Q: What does r2SCAN+rVV10 give for Hg4CdAs2I4 (P21) (remark: without LO-TO splitting)?
A: The highest phonon wavenumber at q = 0 (without LO–TO splitting) is 262 cm^-1.

Task: estimate the r2SCAN result for SrPd₂Al (Pmmn).
Answer: crystal density 6.16 g/cm³, E_compound − E_competing phases 9 meV/atom, E_coh 4.18 eV/atom and density of states at the Fermi level 0.32 per eV per atom

Task: estimate the Boltzmann equation in r2SCAN, with Mg's mass set to 114.8 result for MgInGaTe4 (I-4) (temperature: 300, mass of: Mg, mass: 114.8).
Answer: r2SCAN Boltzmann-transport lattice thermal conductivity κ_lat at 300 K, averaged over x, y and z, with the mass of one element artificially changed 3.85 W/mK, phonon thermal conductivity κ_ph in the highest-κ direction at 300 K, from the Boltzmann equation with r2SCAN and a modified mass for one element 4.45 W/mK, lattice thermal conductivity along the least conductive direction at 300 K (BTE, r2SCAN, one element's atomic mass modified) 2.64 W/mK, lattice thermal conductivity anisotropy κ_max/κ_min at 300 K with one element's mass changed (BTE, r2SCAN) 1.69, mean phonon thermal conductivity of the isotopically pure crystal at 300 K from the Boltzmann transport equation in r2SCAN, with the mass of one element altered 3.92 W/mK and mean fractional linewidth ⟨Γ/ω⟩ at T = 300 K from the phonon BTE (r2SCAN, one element assigned a different mass) 1.00 %

Q: What does r2SCAN give for BeAl2SiN4 (I-42m)?
A: The net spin moment is 0.00 μB per atom.

Task: estimate the HSE06 result for CsGaP (Immm).
Answer: computed bandgap energy 0.38 eV

Task: estimate the r2SCAN result for Sr₃CuZn₂ (Pnma).
Answer: mean atomic volume 30.8 Å³ per atom

Q: What does r2SCAN give for the (101) surface of Sc₄O₅ (I4/m)?
A: The work function Φ is 2.93 eV.

Q: What does r2SCAN give for Mg₂SeS (P-4m2)?
A: The lattice thermal conductivity along the a axis at 300 K from the Boltzmann transport equation with r2SCAN is 22.04 W/mK, the lattice thermal conductivity along the b axis at 300 K (BTE, r2SCAN) is 22.04 W/mK, the lattice thermal conductivity κ_L in the c direction at 300 K from the phonon BTE with the r2SCAN functional is 17.10 W/mK, the phonon mean free path at 50% cumulative lattice thermal conductivity at 300 K (BTE, r2SCAN) is 99.4 nm, the κ_L (avg., isotopically pure, 300 K, r2SCAN-BTE) is 21.83 W/mK and the r2SCAN four-phonon scattering fraction for heat-carrying modes at 300 K is 10.4 %.

Experimentally, AlTaO4 (Pbcn) has a volume of 10.06 Å³/atom (diffraction).
Q: What does r2SCAN give for AlTaO₄ (Pbcn)?
A: The mean atomic volume is 10.0 Å³ per atom.

Q: What does r2SCAN give for CuTaO₃ (R-3c)?
A: The modulus of rigidity (G) is 74 GPa and the Young's modulus is 201 GPa.

Q: What does HSEsol give for Lu2MoO6 (C2/c)?
A: The net spin moment is 0.00 μB per atom.

Q: What does PBEsol give for TiNb₃C₄ (Cmmm) (wavelength: 555, thickness: 200)?
A: The CIE b* is -1, the C* (CIE L*C*h) is 3, the planar-surface α_s is 44 %, the luminous transmittance in daylight (200 nm film) is 0.00 %, the hyperbolic bandwidth is 0.00 eV and the polarization-dependent reflectance difference (555 nm) is 0 points.